Calculated properties

r2SCAN meta-GGA predicts that orthorhombic Ba₂Pd₃O₅ (space group #65) (at 20 GPa) has a largest O–ligand distance in the first coordination shell of 2.011 Å and a volume change of -15.25 %.
PET-MAD-S 1.6 (machine-learned potential) predicts that tetragonal ordered BaMg₀.₇₅Zn₀.₂₅ (space group #123) has a V/N of 40 Å³ per atom.
DFT (PBEsol) gives tetragonal K₂GeBr₆ (space group #87) a frequency of the lowest Γ-point optical mode (negative values denote imaginary frequencies) of 26.93 cm^-1.
MACE-MPA-0 (machine-learned potential) gives rhombohedral SrPdSb₂O₆ (space group #146) (remark: doubtful: the cell is unstable against strain in DFT) an elastic stiffness c11 of 78.77 GPa, an elastic stiffness c12 of 59.76 GPa, an elastic stiffness c13 of 5.28 GPa, an elastic stiffness c33 of 24.36 GPa and an elastic stiffness c44 of 4.40 GPa.
r2SCAN meta-GGA predicts that tetragonal SrCuSeF (space group #129) has a V/N of 18 Å³ per atom. Measurements on SrCuSeF (P4/nmm) find a volume of 18.25 Å³/atom (diffraction).
r2SCAN meta-GGA predicts that rhombohedral In₄SbAs₃Si₄S₄ (space group #160) has an enthalpy of formation of -0.1 eV/atom.
DFT-LDA gives Zn3Hg5Se4Te4 (space group P3m1) (Cm order with 50% unlike pairs) (remark: doubtful: it includes the strain energy of another functional's geometry) an enthalpy of formation of -0.3 eV/atom.
r2SCAN meta-GGA gives orthorhombic BeHg₃Se₂Te₂ (space group #35) a theoretical VBM–CBM gap of 0.4 eV.
PET-OMat-S+D3(BJ) (machine-learned potential) gives monoclinic ordered In₀.₅Ga₀.₂₅Al₀.₂₅Sb₀.₅As₀.₅ (space group #8) an enthalpy of formation of -0.1 eV/atom.
r2SCAN meta-GGA gives WV2C (space group Cmcm) an enthalpy of formation of -0.3 eV/atom.
DD-PBE0 gives hexagonal Sb₂Si₃S₉ (space group #176) (-1% biaxial strain in the (0001) plane) a theoretical E_g^dir of 2.851 eV.
rev-vdW-DF2 gives monoclinic Hf₂TaSe₆ (space group #12) an enthalpy of formation of -1.1 eV/atom.
OFR2 gives tetragonal Ba₂Cu₄Sn₃Bi (space group #115) (+2% biaxial strain in the (100) plane) (remark: doubtful) an electronic density of states near the Fermi level (within about 0.2 eV) of 0.540 states/eV per atom.
DFT (PBEsol) gives KMnBiCl6 (space group P312) (spins alternating (10-10) planes) a magnetic moment of 0.0 μ_B/atom.
r2SCAN meta-GGA predicts that rhombohedral SnSb₃ (space group #166) (+2% uniaxial strain along [11-20]) has a unit-cell parameter a of 8.633 Å, a c-axis lattice parameter of 11.33 Å, a density of 6.519 g/cm³, a mean nearest-neighbour (NN) spacing of 2.905 Å, a shortest bond length from Sn to its first coordination sphere of 2.983 Å and a largest Sn–ligand distance in the first coordination shell of 3.312 Å.
DFT-LDA gives rhombohedral ordered Mg₀.₅Hg₀.₅S₀.₇₅Se₀.₂₅ (space group #160) a directionally averaged hole effective mass (harmonic mean) of 0.143 mₑ.
DFT (PBEsol) predicts that GdH3 (space group P63/mmc) (+2% biaxial strain in the (0001) plane) has a unit-cell parameter a of 3.754 Å, a c-axis lattice parameter of 6.552 Å, a density of 6.657 g/cm³, a mean nearest-neighbour (NN) spacing of 2.085 Å, a shortest bond length from H to its first coordination sphere of 2.002 Å and a largest H–ligand distance in the first coordination shell of 2.514 Å. Experiment gives unstrained GdH3 (LaF3 type (tysonite), P63/mmc) a = 3.73, c = 6.71 Å. Experiment gives unstrained GdH3 (P-3c1) a density of 6.57 g/cm³.
r2SCAN meta-GGA predicts that tetragonal U₄Ir₄TlIn (space group #83) (+1.5% biaxial strain in the (001) plane) (remark: doubtful) has an elastic strain energy of 4.564 meV per atom and a mean biaxial stress (tension positive) of 2.343 GPa.
DFT (PBEsol) gives monoclinic RuFeP₂ (space group #11) a unit-cell parameter a of 5.313 Å, a lattice parameter b of 3.049 Å, a c-axis lattice parameter of 5.954 Å, a density of 7.539 g/cm³, a mean nearest-neighbour (NN) spacing of 2.261 Å and a lattice angle β of the conventional cell of 91.11 deg.
DFT (PBEsol) gives hexagonal CoCN₂ (space group #194) an enthalpy of formation of 0.2 eV/atom.
DFT-LDA predicts that hexagonal Sc₂HfO (space group #194) has an enthalpy of formation of -1.8 eV/atom.
OFR2 predicts that tetragonal AuCu₂Ag (space group #123) has an enthalpy of formation of 0.0 eV/atom.
CHGNet 0.3.0+D3(BJ) (machine-learned potential) predicts that orthorhombic ordered SrCaSi₀.₅Ge₀.₅ (space group #74) (-3% biaxial strain in the (001) plane) (remark: doubtful: it relaxed to a cell whose proportions differ from the given one's by over 8%) has a V/N of 29 Å³ per atom.
TM gives triclinic ordered Na₀.₅Li₀.₅In₀.₅Ga₀.₅S₂ (space group #1) (remark: doubtful: it includes the strain energy of another functional's geometry) an enthalpy of formation of -0.9 eV/atom.